First-principles data

With DFT-LDA, we obtain for a sheet of HfSn3Se8 (space group P2/m) (1 layer) an electron work function of 6.03 eV.
With DFT (PBEsol), we obtain for orthorhombic TiWO5(100) (space group Pmn2_1) (9.4 Å film) an ionization potential of 6.52 eV.
With r2SCAN meta-GGA, we obtain for elpasolite Rb2NaCoF6 a unit cell dimension a of 8.377 Å, a density ρ of 4.145 g cm⁻³, a mean nearest-neighbour distance of 2.166 Å and a smallest interatomic separation of 1.923 Å. Experiment gives it a = 8.42 Å (powder, X-ray diffraction).
Calculations on FeC2N2Te2 (space group C2/m) with rev-vdW-DF2 yield a directionally averaged hole effective mass (harmonic mean) of 2.039 m_e.
With vdW-DF-C09, we obtain for monoclinic TiSiN2O (space group Cc) a calculated widest gap in the density of states around EF of 2.485 eV and a calculated HOMO-LUMO energy gap ΔEHL of 2.485 eV.
Calculations on trigonal Mg2STe(11-20) (space group P3m1) (10.7 Å film) with DFT (PBEsol) yield an ionization potential of 5.66 eV.
With r2SCAN+D4, we obtain for trigonal Ag2In3(0001) (space group P-3m1) (11.7 Å film) an electron work function of 4.27 eV.
Calculations on tetragonal CoNi2Cu2 (space group I4/mmm) with EAM (force field) yield a bulk modulus B of 142 GPa.